Benchmark for RbPrTe4 (P4/nbm)

### Volume
| source | value | notes |
|---|---|---|
| PBE | 38.11 Å³/atom | calculated |
| r2SCAN | 37.7 Å³/atom | calculated |
| r²SCAN+rVV10 | 36.63 Å³/atom | calculated |
| r²SCANh | 37.6 Å³/atom | calculated |
| expt. | 36.39 Å³/atom | diffraction |